RbNiBr3 (P63/mmc): theory against experiment

### Volume
| source | value | notes |
|---|---|---|
| r²SCAN | 29.32 Å³/atom | calculated |
| r²SCAN+U+rVV10 | 28.41 Å³/atom | calculated |
| r²SCAN+rVV10 | 28.16 Å³/atom | calculated |
| GGA-PBE | 30.35 Å³/atom | calculated |
| lab | 28.40 Å³/atom | diffraction |